DFT results

HgPd2Te3 [P-3m1] / r2SCAN / bulk resistivity at room temperature 65 uOhm cm
Mo2N [P63/mmc] / PBEsol / bulk resistivity at room temperature 27 uOhm cm
PdIrLu2 [I4/mmm] / r2SCAN / bulk resistivity at room temperature 6 uOhm cm
InAgPd4Si [P4/mmm] / PBEsol / bulk resistivity at room temperature 9 uOhm cm
RuYAsO [P4/nmm] / PBEsol / bulk resistivity at room temperature 28 uOhm cm
Li2PdAl [F-43m] / r2SCAN / bulk resistivity at room temperature 8 uOhm cm
LiMgRuGa [F-43m] / PBEsol / bulk resistivity at room temperature 9 uOhm cm
Sc4H7 [P-43m] / PBEsol / bulk resistivity at room temperature 19 uOhm cm
CrB-type CaSi [Cmcm] / r2SCAN / bulk resistivity at room temperature 37 uOhm cm; vs expt.: resistivity 61.8 μΩ cm (CrB type, 300 K, four-point van der Pauw)
Li12SnSb3 [Pm-3m] / r2SCAN / bulk resistivity at room temperature 47 uOhm cm
Au5Ca [F-43m] / r2SCAN / bulk resistivity at room temperature 31 uOhm cm
Au11Pd4K3 [P6/mmm] / r2SCAN / bulk resistivity at room temperature 14 uOhm cm
GaY [Cmcm] / PBEsol / bulk resistivity at room temperature 51 uOhm cm
NiLi2H4 [I4/mmm] / PBEsol / bulk resistivity at room temperature 8 uOhm cm
CuHfGe [I4/mmm] / PBEsol / bulk resistivity at room temperature 12 uOhm cm
Al3ZnZr2 [R-3m] / r2SCAN / bulk resistivity at room temperature 22 uOhm cm
Ti3B4C [R-3m] / r2SCAN / bulk resistivity at room temperature 7 uOhm cm
Pb2GaZnBa [I4mm] / r2SCAN / bulk resistivity at room temperature 15 uOhm cm
Ag3Li [Pm-3m] / PBEsol / bulk resistivity at room temperature 3 uOhm cm
B2 ZnYb / r2SCAN / bulk resistivity at room temperature 12 uOhm cm
Ca2MgCd3 [P63/mmc] / r2SCAN / bulk resistivity at room temperature 17 uOhm cm
PdRhLu2 [Fm-3m] / r2SCAN / bulk resistivity at room temperature 7 uOhm cm
BaPdC3 [P6/mmm] / r2SCAN / bulk resistivity at room temperature 13 uOhm cm
AuIrTh [I4/mmm] / PBEsol / bulk resistivity at room temperature 8 uOhm cm
ZnCdPd2 [P4/mmm] / PBEsol / bulk resistivity at room temperature 3 uOhm cm
Ga2TcLi [I4/mmm] / PBEsol / bulk resistivity at room temperature 28 uOhm cm
GaInNi3S2 [R-3m] / r2SCAN / bulk resistivity at room temperature 25 uOhm cm
Y2PSe [P4/mmm] / r2SCAN / bulk resistivity at room temperature 17 uOhm cm
Pd3Ni3Ge2Si [P-62m] / PBEsol / bulk resistivity at room temperature 17 uOhm cm
TcZr6As2 [P-62m] / r2SCAN / bulk resistivity at room temperature 150 uOhm cm
LuOs2Si2 [I4/mmm] / PBEsol / bulk resistivity at room temperature 17 uOhm cm
RhPdBe2 [Cmmm] / r2SCAN / bulk resistivity at room temperature 5 uOhm cm